DFT results

mercury thallium sulfide (HgTl4S2) [P-1], (100) facet, 15.5 Å thick layer by MS-PBEl → calculated direct gap Eg,dir 1.402 eV
iron germanide (Fe3Ge) [Pm-3m] by rev-vdW-DF2 → N(E) within ~0.4 eV of EF 0.942 states/eV per atom, spin polarization near the Fermi level -53.37 %, maximum spin magnetic moment on a single atom 2.093 μ_B; vs measured: ordered moment = 2.2 μB (for Fe, by magnetisation measurements)